rhombohedral BaTiO₃ by r²SCAN -> theoretical VBM–CBM gap 2.8 eV [expt.: BaTiO3 (P4mm): band gap 3.1 eV (powder, diffuse reflectance)]
CaCu5-type YCu5 (space group P6/mmm), -0.5% biaxial strain in the (0001) plane by revTPSS -> theoretical VBM–CBM gap 0.0 eV
ferroelectric orthorhombic ZrO₂ by GGA-PBE -> theoretical VBM–CBM gap 3.8 eV [expt.: ZrO2 (P21/c): band gap 5.5 eV]
D022 VAl₃ by WC -> theoretical VBM–CBM gap 0.0 eV